{"formula": "B4PAsSb2", "sg": "Amm2", "case": "P = 1 GPa", "xc": "r²SCAN", "Debye temperature Θ_D from the average sound velocity [K]": 610.8}
{"formula": "CuCo5", "sg": "Cmmm", "case": "(100) in-plane biaxial strain of +1.5%", "xc": "MEAM (force field)", "total energy per atom referenced to zero strain [meV/atom]": 4.337, "average in-plane stress (σ_xx + σ_yy)/2 (tensile > 0) [GPa]": 3.889}
{"formula": "BaLaCuS2Se", "sg": "Cmcm", "case": "(100) in-plane biaxial strain of -1.5%", "xc": "BEEF-vdW", "calculated minimum direct band gap [eV]": 1.701}
{"formula": "V5CrMn6", "sg": "Immm", "xc": "GGA-PBEsol", "formation enthalpy [eV/atom]": -0.26}
{"formula": "MgCd3S2Se2", "sg": "R3m", "xc": "SevenNet-l3i5 (machine-learned potential)", "modulus of rigidity (Hill average) [GPa]": 15.96, "VRH Young's modulus [GPa]": 43.11, "C11 [GPa]": 73.50, "C12 [GPa]": 37.12, "C13 [GPa]": 33.03, "C33 [GPa]": 78.11}
{"formula": "SrPbH6", "sg": "R-3", "xc": "PET-MAD-S 1.6 (machine-learned potential)", "remark": "without LO-TO splitting", "highest Γ-point phonon frequency [1/cm]": 1326}
{"formula": "Ga3AsSb2", "sg": "Cm", "xc": "AM05", "remark": "doubtful: it includes the strain energy of another functional's geometry", "formation enthalpy [eV/atom]": 0.00}
{"formula": "Pt3AgCu2Al2", "sg": "Pmmm", "xc": "r²SCAN", "volume per atom [Å³ per atom]": 14.1}
{"formula": "uranium diantimonide", "sg": "Pnma", "xc": "PBEsol+SOC", "total magnetic moment per atom [μB/atom]": 0.57}
{"formula": "RbNaAg2Se2", "sg": "C2/m", "xc": "r2SCAN+D3(BJ)-ATM", "remark": "without LO-TO splitting", "highest Γ-point phonon frequency [1/cm]": 283}
{"formula": "Pt7Si", "sg": "Fm-3m", "xc": "PET-OMat-S (machine-learned potential)", "volume per atom [Å³ per atom]": 15.3}
{"formula": "Co2Ni3", "sg": "Immm", "case": "lattice fixed to that of Rh2Ni3", "xc": "r²SCAN", "average DOS within approximately ±0.2 eV of the Fermi level [states/eV per atom]": 0.874, "electron spin polarization in an energy window around E_F [%]": -68.71, "maximum site-projected spin moment [Bohr magnetons]": 2.051}
{"formula": "NaAlTe2", "sg": "P-3m1", "xc": "GGA-PBEsol", "conduction-band effective mass [m_e]": 0.31}
{"formula": "LiIn2Se3I", "sg": "Cm", "xc": "PET-OMAD-S (machine-learned potential)", "lowest optical-branch frequency at the BZ center (negative for an imaginary mode) [1/cm]": 24.69}
{"formula": "Cd3SbBr3", "sg": "Pm", "xc": "BLYP", "lowest optical-branch frequency at the BZ center (negative for an imaginary mode) [1/cm]": 23.70}
{"formula": "SnCdSe2", "sg": "P3m1", "xc": "HSE", "calculated energy band gap [eV]": 0.77}
{"formula": "InGa2Al2P5", "sg": "I-4m2", "xc": "GFN1-xTB (tight binding)", "volume per atom [Å³ per atom]": 22.7}
{"formula": "PbMg4SSe4", "sg": "R3m", "xc": "MACE-MPA-0 (machine-learned potential)", "formation enthalpy [eV/atom]": -1.11}
{"formula": "TiCo2", "sg": "C2/m", "xc": "GGA-PBEsol", "remark": "doubtful", "maximum site-projected spin moment [Bohr magnetons]": 0.098}
{"formula": "beta-TeO2", "sg": "Pbca", "case": "at 6 GPa", "xc": "vdW-DF2", "conduction-band effective mass [m_e]": 0.59}
{"formula": "Ca2SSe", "sg": "I-42d", "xc": "PET-OMat-S (machine-learned potential)", "K_0 [GPa]": 36}
{"formula": "PbHg4S5", "sg": "I4/mmm", "xc": "PET-OMat-S (machine-learned potential)", "volume per atom [Å³ per atom]": 22.8}
{"formula": "Cs2NaInClF5", "sg": "I4mm", "xc": "GGA-PBEsol", "conduction-band effective mass [m_e]": 0.52}
{"formula": "HfSn2Te6", "sg": "C2/m", "xc": "r2SCAN+D3(BJ)", "remark": "doubtful", "average DOS within approximately ±0.2 eV of the Fermi level [states/eV per atom]": 0.432}
{"formula": "IrBO3", "sg": "R-3c", "xc": "GGA-PBEsol", "calculated energy band gap [eV]": 1.65}
{"formula": "C10H12N2O8S2", "sg": "P-1", "case": "at 1 GPa", "xc": "r2SCAN+D3(BJ)", "volume per atom [Å³ per atom]": 9.6, "measured": "C10H12N2O8S2 (P-1) at ambient pressure: volume 10.53 Å³/atom (diffraction)"}
{"formula": "MgMnSe2", "sg": "P4/mmm", "xc": "HSE", "remark": "not the ground state", "total magnetic moment per atom [μB/atom]": 1.25}
{"formula": "ZnGa2SnN4", "sg": "Pm", "xc": "GGA-PBEsol", "volume per atom [Å³ per atom]": 12.4}
{"formula": "GeBi6Te10", "sg": "R-3m", "case": "(0001) in-plane biaxial strain of -3.6%", "xc": "revPBE0", "calculated minimum direct band gap [eV]": 1.883}
{"formula": "BaNiCu2", "sg": "R3m", "xc": "r²SCAN", "cell parameter a [Å]": 4.201, "lattice constant c [Å]": 16.12, "D_calc [g cm⁻³]": 6.533, "⟨d_NN⟩ [Å]": 2.561, "minimum distance from Ba to its nearest neighbors [Å]": 2.930, "longest Ba bond length in the first coordination shell [Å]": 2.966}
{"formula": "Sb4Te3", "sg": "R-3m", "case": "under +5.4% shear between [11-20] and [0001]", "xc": "r²SCAN", "⟨d_NN⟩ [Å]": 2.998, "minimum distance from Sb to its nearest neighbors [Å]": 2.918, "longest Sb bond length in the first coordination shell [Å]": 3.184}
{"formula": "LaY2ScP4", "sg": "Imma", "case": "-2.25% (001) biaxial strain, out-of-plane dimension fixed", "xc": "GGA-PBEsol", "calculated energy band gap [eV]": 0.00}